Li2PdO2 (Immm): theory against experiment

Density. Calculations give 4.91 g/cm³ with r2SCAN meta-GGA, 4.939 g/cm³ with DFT (PBEsol), 4.95 g/cm³ with r2SCANh, 5.18 g/cm³ with HSE06+D3, 4.97 g/cm³ with r2SCAN+rVV10, 4.76 g/cm³ with DFT (PBE) and 4.93 g/cm³ with HSE06 hybrid DFT. In the lab it is 4.85 g/cm³ (Li2CuO2 type, single crystal, X-ray density, single-crystal X-ray diffraction).

Volume. Calculations give 10.3 Å³/atom with r2SCAN meta-GGA, 11.14 Å³/atom with RPBE, 10.65 Å³/atom with PET-OMat-S (machine-learned potential), 10.27 Å³/atom with HSE06 hybrid DFT, 10.8 Å³/atom with SevenNet-0 (machine-learned potential), 10.23 Å³/atom with rSCAN, 10.63 Å³/atom with DFT (PBE), 10.78 Å³/atom with SevenNet-l3i5 (machine-learned potential), 10.78 Å³/atom with CHGNet 0.3.0 (machine-learned potential), 10.24 Å³/atom with DFT (PBEsol), 9.77 Å³/atom with HSE06+D3, 10.4 Å³/atom with MACE-MPA-0+D3(BJ) (machine-learned potential), 10.84 Å³/atom with MACE-MPA-0 (machine-learned potential) and 10.19 Å³/atom with r2SCAN+rVV10. Experiment gives 10.41 Å³/atom (diffraction).